Computed values

According to r2SCAN, the (101) Sn$_{4}$In$_{2}$PdSr$_{2}$ surface (space group I4/mmm, tetragonal) (17.0 Å film) has a surface energy γ of 0.50 J m⁻².
At the HSE06 level, the (010) AlCoMnB$_{2}$ surface (space group Amm2, orthorhombic) (5.8 Å film) shows a density of states N(E) averaged over approximately E$_{F}$ ± 0.2 eV of 0.322 states/eV per atom.
At the r2SCAN level, a neutral Al-on-Ru antisite in LaRuPd2Al4 (space group R-3m) (32-atom cell) shows an average outward displacement of the defect's nearest neighbors of 0.101 Å and a displacement d$_{max}$ of the most displaced host atom of 0.122 Å.
At the HSE06 level, the (100) InY$_{5}$Se$_{4}$ surface (space group I4/m, tetragonal) (9.2 Å film) (remark: doubtful: it includes the strain energy of another functional's geometry) shows a surface energy γ of 0.81 J m⁻².
At the PBEsol level, Cd$_\text{Au}$ in Ag$_{2}$Au (space group Immm, orthorhombic) (1 in 9) shows a density of states N(E) averaged over approximately E$_{F}$ ± 0.4 eV of 0.294 states/eV per atom.
According to r2SCAN, Pt$_\text{Fe}$ (site 1 of 4) in GaFe$_{8}$Sc$_{3}$ (space group Cm, monoclinic) (1 in 24) has a unit cell dimension a of 8.567 Å, a lattice constant b of 4.946 Å, a lattice parameter c of 8.631 Å, a mean dopant-site bond length (CN = 6) of 2.556 Å and a relative change in volume per atom of 1.168 %.
According to r2SCAN, Si$_\text{P}$ in ximengite (BiPO$_{4}$) (1 in 6) has a net spin magnetisation per cell of 1 μ_B and a largest single-site spin moment (m$_{max}$) of 0.116 μ_B.
At the r2SCAN+SOC level, Sn$_\text{Al}$ in 211 MAX phase AlNb$_{2}$C (1 in 8) (remark: doubtful: it includes the strain energy of another functional's geometry) shows a substitution energy E$_{sub}$ of 0.41 eV.
At the LDA level, the (10$\bar{1}$0) Bi$_{2}$BaLi$_{4}$ surface (space group R$\bar{3}$m, rhombohedral) (5.6 Å film) (remark: doubtful: the cells may differ in a second way, such as a distortion that only some of them made, so their differences needn't come from the stated change) shows a valence band maximum below the vacuum level of 3.28 eV.
According to PBEsol, FeCr$_{7}$Mn$_{3}$Si$_{5}$ (space group R3m, rhombohedral) (remark: doubtful) has a ρ of 6.656 g/cm^3, a mean nearest-neighbour (NN) spacing of 2.400 Å, a unit cell dimension a of 7.998 Å, a lattice parameter c of 9.797 Å, a mean separation ⟨d⟩ between iron and its 14 closest neighbors of 2.592 Å and a mean separation ⟨d⟩ between chromium and its 14 closest neighbors of 2.615 Å.
According to PBEsol+DMFT, Cr$_{3}$KO$_{8}$ (space group P$\bar{1}$, triclinic) has a largest lasting magnetic moment of any d shell in the paramagnetic regime of 2.809 μ_B and a max. instantaneous d moment of 2.996 μ_B.
At the PET-OMat-S (machine-learned potential) level, the (001) PbBa$_{2}$ surface (space group Pnma, orthorhombic) (15.9 Å film) shows a surface energy γ of 0.51 J m⁻².
According to PBEsol, Pt$_\text{Ni}$ (next to 4 Co and 4 Ni) in Ni$_{5}$Co$_{5}$Y$_{2}$ (space group Pmmm, orthorhombic) (1 in 10) has a density of states N(E) averaged over approximately E$_{F}$ ± 0.4 eV of 1.239 states/eV per atom, a spin polarization near the Fermi level of -51.59 %, a net spin magnetisation per cell of 16.83 μ_B and a largest single-site spin moment (m$_{max}$) of 1.521 μ_B.
According to rev-vdW-DF2, Hf3Ti2Se8Te2 (space group Cm) (remark: doubtful: it includes the strain energy of another functional's geometry) has a formation energy per atom of -1.20 eV atom⁻¹.
At the HSE06 level, the (10-10) surface of AuRhO2 (space group P63/mmc) (10.6 Å film) shows a mean nearest-neighbour (NN) spacing of 2.014 Å, a z$_{max}$ − z$_{min}$ of the slab's atomic positions of 9.618 Å and a minimum interatomic distance of 1.962 Å.
According to BEEF-vdW, Al$_\text{Fe}$ in GaFe$_{2}$Si (space group P4/mmm, tetragonal) (1 in 16) (remark: doubtful: it includes the strain energy of another functional's geometry) has a substitution energy E$_{sub}$ of 1.05 eV.
At the AM05+U level, Sr2CoTaO6 (space group Fm-3m) (remark: doubtful: the cells may be in different spin or electronic states, so their differences needn't come from the stated change) shows a calculated energy separation between the highest filled and lowest empty states of 1.866 eV.
At the HSE06 level, Co substituting for Cu in Ag2CuSiS4 (space group I-4) (1 in 4) shows a density of states N(E) averaged over approximately E$_{F}$ ± 0.4 eV of 0.314 states/eV per atom, a net spin magnetisation per cell of 0.000 μ_B and a largest single-site spin moment (m$_{max}$) of 2.554 μ_B.
According to r2SCAN+D3(BJ), a free-standing 2D crystal of ordered Hf$_{0.5}$Ti$_{0.5}$S$_{0.5}$Se$_{1.5}$ (space group Pm, monoclinic) (3 layers) (remark: doubtful: the gap is so narrow that the bands may be crossed or inverted) has a calculated minimum direct band gap of 0.202 eV.
According to PBEsol+DMFT, the (100) VCsS$_{2}$ surface (space group C2/c, monoclinic) (10.2 Å film) has a largest lasting magnetic moment of any d shell in the paramagnetic regime of 0.930 μ_B, a max. instantaneous d moment of 1.905 μ_B and a QP mass enhancement of 2.223.
At the TM level, Na$_\text{Pt}$ in fluorite-type In$_{2}$Pt (1 in 8) shows a density of states N(E) averaged over approximately E$_{F}$ ± 0.4 eV of 0.403 states/eV per atom.
According to r2SCAN+SOC, the (11$\bar{2}$0) PtRh$_{2}$Ir surface (space group R$\bar{3}$m, rhombohedral) (4.1 Å film) has a WF of 4.73 eV.
According to HSE06, the (001) Co$_{4}$MnGe$_{6}$ surface (space group I$\bar{4}$2m, tetragonal) (4.3 Å film) (remark: doubtful: it includes the strain energy of another functional's geometry) has a surface energy γ of 1.31 J m⁻².
At the vdW-DF2 level, V$_\text{Zn}$[0] (site 1 of 2) in ordered Mg$_{0.125}$Cd$_{0.125}$Zn$_{0.75}$Se (space group P$\bar{4}$m2, tetragonal) (32-atom cell) (remark: doubtful: the moment doesn't fit the electron count, so bands are partly filled on this k-mesh) shows a net spin magnetisation per cell of 0.848 μ_B and a largest single-site spin moment (m$_{max}$) of 0.167 μ_B.
At the r2SCAN level, V$_{2}$CdO$_{6}$ (space group Amm2, orthorhombic) shows an atomic volume of 17.2 Å3/atom. Experimentally, V2CdO6 (C2/m) has a volume of 12.01 Å³/atom (diffraction).
At the LAK level, the (101) scheelite-type ZrGeO$_{4}$ surface (13.3 Å film) shows a conduction band minimum below the vacuum level of 2.28 eV.
According to r2SCAN, the (11$\bar{2}$0) InSnRbCl$_{6}$ surface (space group P312, trigonal) (14.1 Å film) has a calculated minimum direct band gap of 3.567 eV.
According to PBEsol, the (110) PdMoTiHf surface (space group P4mm, tetragonal) (4.6 Å film) has a calculated energy band gap of 0.00 eV.
At the r2SCAN level, Si substituting for In (site 4 of 5) in In5GaTe4Se2 (space group P3m1) (1 in 15) shows a density of states N(E) averaged over approximately E$_{F}$ ± 0.4 eV of 0.374 states/eV per atom.
According to HSE06, a neutral O vacancy (4-fold site) in K4RuN6O12 (space group R-3) (46-atom cell) has a calculated widest band gap in the vicinity of the Fermi level of 2.572 eV and a calculated energy separation between the highest filled and lowest empty states of 2.572 eV.
According to HSE06, the (11$\bar{2}$0) NaF$_{3}$ surface (space group R$\bar{3}$m, rhombohedral) (5.6 Å film) has a calculated minimum direct band gap of 4.237 eV.
At the r2SCAN+rVV10 level, K substituting for Ba (site 2 of 2) in Ba3ZrFe2O9 (space group P-3m1) (1 in 9) (remark: doubtful: the cells may differ in a second way, such as a distortion that only some of them made, so their differences needn't come from the stated change) shows a largest single-site spin moment (m$_{max}$) of 3.750 μ_B.